Calculations on MnBaO₃ [R3m] with optB88-vdW yield a largest single-site spin moment (m_max) of 2.461 μB. When MnBaO3 (hexagonal, P63/mmc) is measured, the ordered moment is 3 μB (for Mn, 1.8 K).
Calculations on Na4CoP2O8 [P-1] with PBE+U yield a largest single-site spin moment (m_max) of 2.730 μB.
With PBE+U, we obtain for Al₂Cr₂Bi₂O₉ [Pbam] a largest single-site spin moment (m_max) of 2.900 μB.
With PBE, we obtain for Zn₂Ni₉Nb [P4/mmm] a largest single-site spin moment (m_max) of 0.375 μB.
Calculations on Li2MnN2 [P-3m1] with PBEsol yield a largest single-site spin moment (m_max) of 2.491 μB.
Calculations on Pb₃Eu [Pm-3m] with PBEsol (remark: not the ground state) yield a largest single-site spin moment (m_max) of 6.545 μB.
Calculations on KCr3O8 [C2/m] (+2% uniaxial strain along [001], other dimensions held) with PBE yield a largest single-site spin moment (m_max) of 2.667 μB.
With HSE06, we obtain for CsYCr2O6 [P4/mmm] a largest single-site spin moment (m_max) of 1.875 μB.
Calculations on spinel Co₃O₄ with revPBE yield a largest single-site spin moment (m_max) of 2.312 μB. In the lab, it shows an ordered moment of 3.26 μB (for Co²⁺ on the tetrahedral site, at 4.2 K, by neutron diffraction).
Calculations on MnMgSeTe [Pm] (-1% [001] uniaxial strain) with PBEsol yield a largest single-site spin moment (m_max) of 4.164 μB, an E_strain of 0.583 meV/atom and a uniaxial stress (tension positive) of -0.827 GPa.
With LDA, we obtain for MnCoCl2Br2 [C2/m] (remark: not the ground state) a largest single-site spin moment (m_max) of 4.196 μB.
With PBE, we obtain for NiYSi₃ [Cmmm] a largest single-site spin moment (m_max) of 0.000 μB.